First-principles data

1. TiZnMg2 in P4/mmm: SevenNet-l3i5 (machine-learned potential) (remark: without LO-TO splitting) highest zone-center phonon frequency 287 cm⁻¹
2. Cu3CS4 in I-42m: PET-OMat-S (machine-learned potential) (remark: without LO-TO splitting) highest zone-center phonon frequency 592 cm⁻¹
3. Hf6CuTeSe in P-6: SevenNet-l3i5 (machine-learned potential) (remark: without LO-TO splitting) highest zone-center phonon frequency 205 cm⁻¹
4. CaGa2Se2Te2 in Cccm: DFT (PBEsol) (remark: without LO-TO splitting) highest zone-center phonon frequency 262 cm⁻¹
5. Dy3Li3Si2Ge in P-62m: MACE-MPA-0 (machine-learned potential) (remark: without LO-TO splitting) highest zone-center phonon frequency 379 cm⁻¹
6. CoNi3Al4 in P4/mmm: DFT (r2SCAN) (remark: without LO-TO splitting) highest zone-center phonon frequency 397 cm⁻¹
7. KAg2PSe4 in I222: SevenNet-l3i5 (machine-learned potential) (remark: without LO-TO splitting) highest zone-center phonon frequency 367 cm⁻¹
8. Sc2Al2GaN5 in R-3m: PET-OMat-S (machine-learned potential) (remark: without LO-TO splitting) highest zone-center phonon frequency 738 cm⁻¹
9. Zn2Ga2S2Se3 in P-3m1: rev-vdW-DF2 (remark: without LO-TO splitting) highest zone-center phonon frequency 407 cm⁻¹
10. Hf2PtNiGe2 in R3m: MACE-MPA-0 (machine-learned potential) (remark: without LO-TO splitting) highest zone-center phonon frequency 224 cm⁻¹
11. NiGaSe2 in P-4m2: DFT (PBEsol) (remark: without LO-TO splitting) highest zone-center phonon frequency 260 cm⁻¹
12. IrHgSe4 in P2/m: DFT (PBEsol) (remark: without LO-TO splitting) highest zone-center phonon frequency 242 cm⁻¹
13. BaSrMn4O6 in C2/m: PET-OMat-S (machine-learned potential) (remark: doubtful: it relaxed to a cell whose proportions differ from the given one's by over 8%; without LO-TO splitting) highest zone-center phonon frequency 478 cm⁻¹
14. PbRh2S6 in P-31m: DFT (PBEsol) (remark: without LO-TO splitting) highest zone-center phonon frequency 338 cm⁻¹
15. Nb3WSi2C6 in P3m1: MACE-MPA-0 (machine-learned potential) (remark: without LO-TO splitting) highest zone-center phonon frequency 628 cm⁻¹
16. Au4InSn2Sb in I4/mmm: PET-OMat-S (machine-learned potential) (remark: without LO-TO splitting) highest zone-center phonon frequency 113 cm⁻¹
17. AuInSe2 in R-3m: vdW-DF2 (remark: without LO-TO splitting) highest zone-center phonon frequency 210 cm⁻¹
18. Fe3InSn2 in P6/mmm: MACE-MPA-0 (machine-learned potential) (remark: not the ground state; without LO-TO splitting) highest zone-center phonon frequency 178 cm⁻¹
19. W2Ru5Pt in Amm2: DFT (PBEsol) (remark: without LO-TO splitting) highest zone-center phonon frequency 250 cm⁻¹
20. TaCu4Al3 in P4/mmm: DFT (PBEsol) (remark: without LO-TO splitting) highest zone-center phonon frequency 308 cm⁻¹
21. AlMo3 in Fm-3m: DFT (LDA) (remark: without LO-TO splitting) highest zone-center phonon frequency 335 cm⁻¹
22. TiNb2Ga3 in Cmmm: DFT (PBEsol) (remark: without LO-TO splitting) highest zone-center phonon frequency 275 cm⁻¹
23. Cr3Mo5 in Im-3m: SevenNet-l3i5 (machine-learned potential) (remark: without LO-TO splitting) highest zone-center phonon frequency 239 cm⁻¹
24. pseudocubic Si3P4 in P-43m: DFT (PBEsol) (remark: without LO-TO splitting) highest zone-center phonon frequency 505 cm⁻¹ [measured: Si3P4 (P-43m): highest zone-centre phonon 494 cm⁻¹ (nanostructure, infrared absorption)]
25. CS2 in P42/mnm, +1.5% biaxial strain in the (001) plane: rVV10 (remark: without LO-TO splitting) highest zone-center phonon frequency 1480 cm⁻¹ [measured: unstrained CS2 (Cmce): highest zone-centre phonon 1530 cm⁻¹ (ATR infrared)]
26. KCNTe in Pbcm: SevenNet-0 (machine-learned potential) (remark: without LO-TO splitting) highest zone-center phonon frequency 1937 cm⁻¹
27. ScAu6Zn in P4/mmm: DFT (PBEsol) (remark: without LO-TO splitting) highest zone-center phonon frequency 208 cm⁻¹
28. AgCuS in Cmcm: DFT (r2SCAN) (remark: without LO-TO splitting) highest zone-center phonon frequency 304 cm⁻¹
29. In3Ga2Sb5 in C2/m: PET-MAD-S 1.6 (machine-learned potential) (remark: without LO-TO splitting) highest zone-center phonon frequency 129 cm⁻¹
30. H4SnNBr3 in R3: MACE-MPA-0 (machine-learned potential) (remark: without LO-TO splitting) highest zone-center phonon frequency 3221 cm⁻¹
31. Li3BiS4 in I4/mmm: PET-MAD-S 1.6 (machine-learned potential) (remark: without LO-TO splitting) highest zone-center phonon frequency 271 cm⁻¹
32. Y2NiZn in P4/mmm: SevenNet-l3i5 (machine-learned potential) (remark: without LO-TO splitting) highest zone-center phonon frequency 158 cm⁻¹